{"compound": "In4P2AsSb", "space_group": "P-42m", "method": "TASK", "computed E_g^dir [eV]": 0.687}
{"compound": "cubic CdSr2TeO6", "space_group": "Fm-3m, cubic", "system": "lattice fixed to that of Ba2CdTeO6", "method": "r2SCAN0", "computed E_g^dir [eV]": 3.992, "observed": "unstrained CdSr2TeO6 (P21/c): band gap = 3.8 eV (powder, diffuse reflectance)"}